DFT results

Crystal; Symmetry; System; Functional; Remark; Result; lab value
Cr2MoN4V; No. 187; -0.75% biaxial strain in the (0001) plane; PBEsol+DMFT; -; "largest screened d-shell local moment in the paramagnetic phase 0.562 μB; highest instantaneous on-site magnetic moment of the d electrons 1.956 μB; quasi-particle mass in units of the bare band mass 1.594"; -
KB2AsO6; R-3; -; SevenNet-0 (machine-learned potential); -; "c44 16.69 GPa; ν_VRH 0.237; polycrystalline longitudinal sound velocity 5.866 km/s; polycrystalline transverse sound velocity 3.443 km/s; elastic-constant Debye temperature TD 496.2 K"; -
MoS8W3; No. 44; at 2 GPa; MACE-MPA-0+D3(BJ) (machine-learned potential); -; mean atomic volume 17 Å³ per atom; -
FeBr3; R-3; -; mBEEF; -; net magnetic moment μ 0.0 μ_B/atom; -
PtS7Sn3Te; No. 160; +1% uniaxial strain along [0001]; MACE-MPA-0 (machine-learned potential); -; "E_strained − E_unstrained 0.616 meV/atom; uniaxial stress (tension positive) 0.796 GPa"; -
C24H16S2; No. 14; -; HSE06+D3; -; "shortest C–X distance (X in the first shell) 1.083 Å; distance from carbon to the furthest atom in its first coordination sphere 1.495 Å"; -
La2O6SnSr; No. 146; R3 order with 67% unlike pairs; r2SCAN; doubtful: a label or description may not fit the structure that was computed; mean atomic volume 16 Å³ per atom; -
Mg2Pt3Y2; No. 166; -; r2SCAN; -; ΔEf -1.0 eV per atom; -
Zr5Se4; I4/m; -; GAM; -; average DOS within approximately ±0.2 eV of the Fermi level 0.651 states/eV per atom; -
Cs2F5Pt; No. 123; -; mTASK; -; average DOS within approximately ±0.2 eV of the Fermi level 0.056 states/eV per atom; -
Ba3Ge4; Immm; -; PBEsol; -; ΔEf -0.6 eV per atom; -
beta-InSe; -; -; GW (G₀W₀@r2SCAN); -; calculated lowest direct bandgap 1.499 eV; band gap 1.27 eV (300 K, optical absorption)
Cs2InCl5; P4/mmm; +0.5% uniaxial strain along [100]; HSE06; doubtful; harmonic mean of the directional hole effective masses 1.922 m_0; -
CsHg2Sb2Tl; No. 164; -; MACE-MPA-0+D3(BJ) (machine-learned potential); -; mean atomic volume 34 Å³ per atom; -
AuGa4Zn5; No. 166; -; HSE12s; -; calculated bandgap 0.0 eV; -
MgGeO3; Pbca; -2.25% biaxial strain in the (001) plane; PBEsol; -; calculated bandgap 3.1 eV; unstrained MgGeO3 (Pbca): optical gap 5.68 eV (polycrystal, 295 K, diffuse reflectance)